Simulation summary

optB88-vdW predicts that trigonal Sc₂C in P3̄m1 (at 16 GPa) has a density of states within about 0.2 eV of the Fermi energy of 0.838 states/eV per atom and a mean Fermi velocity ⟨vF⟩ of 1.971 10⁵ m/s.

Experiment gives unstrained WCo3 (P63/mmc) a volume of 11.69 Å³/atom (diffraction). hybrid DFT (HSE06) gives D019 WCo₃ (+1.2% biaxial strain in the (0001) plane) (remark: doubtful) a cell volume per atom of 11.8 Å³/atom.

hybrid DFT (HSE06) predicts that CsYbO2 in R-3m has an electron band mass of 0.43 m_0.

hybrid DFT (HSE06) predicts that monoclinic Sr₂Ge₃S₈ in C2/m has a calculated minimum direct energy gap of 1.506 eV.